First-principles data

## MoIr6Ga (P4/mmm, no. 123)
r2SCAN+D3(BJ) results
V/N: 14.1 Å^3/atom

## Sr2CuO2ClBr (I4mm), La substituting for Sr (site 1 of 2), 1 in 10
AM05+U results
DOS within ~0.4 eV of E_F: 0.099 states/eV per atom

## γ′-Fe3NiN
PET-OMat-S (machine-learned potential) results
longitudinal sound speed in the polycrystalline material: 4.987 km/s
transverse elastic wave velocity in the polycrystal: 2.386 km/s
Θ_D (elastic): 362.4 K

## Cu2Zn3 (Fdd2, no. 43)
BEEF-vdW results
DOS within ~0.2 eV of E_F: 0.225 states/eV per atom

## Ni9Ag2AuC3 (P-3m1, no. 164)
PBEsol results
ΔH_f: 0.08 eV per atom

## Mg15Y (P-6m2, no. 187)
PBEsol results
DOS within ~0.4 eV of E_F: 0.495 states/eV per atom

## hexagonal zirconium monoxide (P-62m, no. 189), (10-11) face, 5.2 Å thick
PBEsol results
DOS within ~0.2 eV of E_F: 0.595 states/eV per atom

## Co3Cu3S8 (R-3m, no. 166), neutral Co vacancy, 28-atom cell, μ_i = μ_i(pure element)
r2SCAN+rVV10 results
defect formation enthalpy ΔH_f: 3.30 eV

## Ca2PtAs2 (C2/m, no. 12), (001) face, 9.6 Å thick
PET-OMat-S (machine-learned potential) results
surface energy per unit area: 0.50 J/m2

## CrNiN2 (I-42d, no. 122), (110) face, 9.1 Å thick
LDA results
net magnetic moment μ: 0.00 Bohr magnetons per atom

## niobium carbide (Amm2, no. 38)
r2SCAN results
DOS within ~0.4 eV of E_F: 0.720 states/eV per atom
isotropic shear modulus μ (Hill approximation): 94.64 GPa
Hill Young's modulus E_H: 255.1 GPa
Poisson's ratio from the Hill-averaged bulk and shear moduli: 0.348
longitudinal sound speed in the polycrystalline material: 7.348 km/s
transverse elastic wave velocity in the polycrystal: 3.549 km/s
observed: NbC (Fm-3m): Young's modulus 488 GPa (room-temperature experiment of Brown et al. 1966), Poisson's ratio 0.22 (experiment of Brown et al. 1966); NbC (cubic, Fm-3m): shear modulus 200 GPa (293 K)

## phi-AgIn2 (I4/mcm), Cd substituting for Ag, 25% Cd
r2SCAN results
remark: doubtful: the k-mesh, or the interpolation on it, may be too coarse
cell parameter a: 7.009 Å
cell parameter along the c axis: 5.613 Å

## Sc3Pt2In (P4/mmm, no. 123), (101) face, 12.6 Å thick
HISS results
DOS within ~0.2 eV of E_F: 0.376 states/eV per atom

## NpSeO5 (P2_1/m, no. 11)
rVV10 results
net magnetic moment μ: 0.14 Bohr magnetons per atom

## InGa3Se3S (Pm, no. 6), two-dimensional crystal, 1-layer slab
HSE06+D3 results
computed E_g (direct): 2.853 eV

## SrLaIr (P3m1, no. 156), Y-on-La substitution, 1 of 9 replaced
PET-OMat-S (machine-learned potential) results
ΔE_sub: 0.26 eV

## CoTeBr (C2/m, no. 12), two-dimensional crystal, thickness of 3 layers
N12-SX results
ionization energy: 5.45 eV

## SnSi11 (P31m, no. 157), neutral O interstitial, Si-rich limit, 36-atom supercell
MACE-MPA-0 (machine-learned potential) results
remark: doubtful
defect formation enthalpy ΔH_f: -2.86 eV

## MnSnSe4 (P2/m, no. 10), two-dimensional crystal, thickness of 2 layers
PBEsol+SOC results
net magnetic moment μ: 0.48 Bohr magnetons per atom

## calcium pyroniobate (C2/m, no. 12)
r2SCAN+rVV10 results
V/N: 15.8 Å^3/atom
observed: Ca2Nb2O7 (Pna21): volume 12.72 Å³/atom (diffraction)

## Ge2Si (P31m, no. 157), Mn-on-Si substitution, 1 of 12 replaced
r2SCAN results
remark: doubtful: the moment doesn't fit the electron count, so bands are partly filled on this k-mesh
computed gap between the highest occupied and lowest unoccupied levels: 0.000 eV

## Cs2MnBr6 (Fm-3m)
PET-OMat-S (machine-learned potential) results
B_0: 7 GPa

## BaCaNi4Ge2 (P-6m2)
HSE12s results
computed E_g: 0.00 eV

## Ta2Fe3Ga (P6_3/mmc, no. 194), (10-10) face, 4.2 Å thick
HSE06 results
computed E_g: 0.00 eV